Computed values

We ran DFT (PBE) on Cr₂F₅ in C2/c and found that its volume per atom is 13 Å3/atom. Experimentally, it has a volume of 12.85 Å³/atom (diffraction).

When HfZrO4 in Pmmn is calculated with PET-OMAD-S+D3(BJ) (machine-learned potential), the volume per atom is 11 Å3/atom.

When AlB2-type B₂Nb is calculated with DFT (PBE), the volume per atom is 9 Å3/atom.

We ran DFT-LDA on S₂W in Pa-3 and found that its volume per atom is 16 Å3/atom. When S2W (R3m) is measured, the volume is 17.74 Å³/atom (diffraction).

We ran revPBE on TiSiO4 in C2 and found that its volume per atom is 18 Å3/atom.

When Co₃Fe in C2/m is calculated with DFT (PBEsol), the volume per atom is 11 Å3/atom.

When Cu₂S₄SnZn in I-4 is calculated with PET-OMat-S+D3(BJ) (machine-learned potential), the volume per atom is 20 Å3/atom. As measured, Cu2S4SnZn (I-4) has a volume of 20.02 Å³/atom (293 K, diffraction).

We ran GFN1-xTB (tight binding) on Mo₃S₄Se₄W in P3m1 (remark: doubtful: it relaxed to a cell whose proportions differ from the given one's by over 8%) and found that its volume per atom is 19 Å3/atom.

We ran DFT (PBE) on rock salt AsLa ((001)-plane biaxial strain: -1.2%) and found that its volume per atom is 29 Å3/atom. In the lab, unstrained AsLa (Fm-3m) shows a volume of 28.72 Å³/atom (diffraction).

We ran Stillinger-Weber (force field) on SSe₂Zn₃ in Cmc2₁ ((100)-plane biaxial strain: -1.5%) and found that its volume per atom is 22 Å3/atom.

When Ga₂STe in R-3m is calculated with DFT (PBE), the volume per atom is 22 Å3/atom.

We ran DFT (PBE) on Al₂MgO₆Zr in P4/mmm and found that its volume per atom is 10 Å3/atom.

We ran PET-OMat-S (machine-learned potential) on Hf₃O₈Sn in C222 and found that its volume per atom is 14 Å3/atom.

We ran DFT (PBEsol) on O₆Sc₂SrZr in P2₁/c and found that its volume per atom is 15 Å3/atom.

When BaBiO3 in Pm-3m (started as R32) is calculated with DFT (PBE), the volume per atom is 18 Å3/atom. In the lab, BaBiO3 (C2/m) shows a volume of 16.51 Å³/atom (diffraction).

When Hf₅Nb in Pmm2 is calculated with DFT (PBEsol), the volume per atom is 21 Å3/atom.

We ran DFT (PBEsol) on La₄O₃Se₃ in P2/m and found that its volume per atom is 22 Å3/atom.

When KLaO₆Ti₂ in Amm2 is calculated with DFT (PBE), the volume per atom is 12 Å3/atom.

We ran DFT (PBEsol) on LaLu₂O₆Y in Pm and found that its volume per atom is 14 Å3/atom.

When HfO₈TaZr₂ in P-4m2 is calculated with PET-OMAD-S (machine-learned potential), the volume per atom is 11 Å3/atom.

We ran DFT (PBEsol) on Br₃CsV in P6₃/mmc ((10-10)-plane biaxial strain: +4.5%) (remark: not the ground state) and found that its volume per atom is 33 Å3/atom. Experiment gives unstrained Br3CsV (P63/mmc) a volume of 31.36 Å³/atom (diffraction).

When MgS₂SeZn₂ in P3m1 ((0001)-plane biaxial strain: +1.5%) is calculated with PET-OMAD-S+D3(BJ) (machine-learned potential), the volume per atom is 21 Å3/atom.

When Co₂In in P6₃/mmc (under 16 GPa pressure) is calculated with DFT (PBEsol), the volume per atom is 12 Å3/atom.

When As₂IrMg in R3m (under 1.5 GPa pressure) is calculated with DFT (PBE), the volume per atom is 23 Å3/atom.